Computed values

PBEsol run on AlTlZnSeTe3 in P1, triclinic finished: volume = 30.1 Å³ per atom
HSE06 run on ZrKCs2OH5 in I4mm, tetragonal finished: volume = 20.9 Å³ per atom
BLYP run on ScTlTe2 in R3m, rhombohedral finished: volume = 35.1 Å³ per atom
mBEEF run on AlScCs2Te4 in C2, monoclinic finished: volume = 46.2 Å³ per atom
PET-OMat-S (machine-learned potential) run on AuAg3TeSe in R3, rhombohedral finished: volume = 24.8 Å³ per atom
SevenNet-l3i5 (machine-learned potential) run on PNSe in P3_2, trigonal finished: volume = 19.1 Å³ per atom
HSE06 run on Rh5Nb in Cmmm, orthorhombic finished: volume = 14.0 Å³ per atom
optB88-vdW run on Fe4ZrMg in F-43m, cubic finished: volume = 13.7 Å³ per atom
HSE06 run on Ni8CrV in P4/m, tetragonal finished: volume = 10.6 Å³ per atom
optB86b-vdW run on NiV in P4/mmm, tetragonal finished: volume = 11.6 Å³ per atom
rigid-ion Morse (force field) run on SnSiO4 in I-4, tetragonal (remark: doubtful) finished: volume = 22.5 Å³ per atom
PBEsol run on 8H-carborundum in P6_3mc, hexagonal, -3% uniaxial strain along [1-100] finished: volume = 10.1 Å³ per atom; vs observed: unstrained SiC (8-layer polytype, P63mc): volume = 10.34 Å³/atom (diffraction)
HSE06 run on Pd8CuCo in Cmmm, orthorhombic finished: volume = 14.5 Å³ per atom
LDA run on Au2ScLuO6 in P2/m, monoclinic finished: volume = 13.0 Å³ per atom
LDA run on Al2Ga2PSb3 in Amm2, orthorhombic finished: volume = 25.9 Å³ per atom
LDA run on CoGeN2 in P6_3/mmc, hexagonal finished: volume = 9.9 Å³ per atom
PBEsol run on Ir2SbAsTe2 in Pm finished: volume = 21.6 Å³ per atom
r2SCAN+SOC run on Cs2PtF4Cl2 in I4/mmm, +2% uniaxial strain along [001] finished: volume = 23.3 Å³ per atom
LDA run on TaGeSi in I4mm, tetragonal finished: volume = 14.8 Å³ per atom
r2SCAN run on Ba2CN2Br2 in C2/m, -1% biaxial strain in the (001) plane finished: volume = 26.7 Å³ per atom
OFR2 run on dihafnium silicide in I4/mcm, tetragonal finished: volume = 18.2 Å³ per atom
PET-MAD-S 1.6 (machine-learned potential) run on SnZnAu2S3Se in P1, triclinic finished: volume = 23.6 Å³ per atom
rev-vdW-DF2 run on Ag3Ru3MoTa in P-6m2, hexagonal finished: volume = 15.3 Å³ per atom
PBEsol run on SnSc3 in P6_3/mmc, hexagonal finished: volume = 22.0 Å³ per atom